Simulation summary

When MnCrF5 (C2/c) is measured, the volume is 12.86 Å³/atom (diffraction). MnCrF5 (C2/c) was studied in r²SCAN+U, where its volume per atom equals 13 Å³ per atom.